{"compound": "GaIn4MgO8", "space_group": "R3m", "method": "DFT-PBEsol", "average volume per atom [Å³/atom]": 13}
{"compound": "SnSTe", "space_group": "P21/c", "method": "r2SCAN+D3(BJ)", "average volume per atom [Å³/atom]": 33}
{"compound": "GaHgCdLiTe4", "space_group": "I-4", "method": "hybrid DFT (HSE06)", "average volume per atom [Å³/atom]": 33}
{"compound": "Bi2Se2Te", "space_group": "Immm", "method": "DFT-PBEsol", "average volume per atom [Å³/atom]": 33, "experimental value": "Bi2Se2Te (R-3m): volume 29.43 Å³/atom (diffraction)"}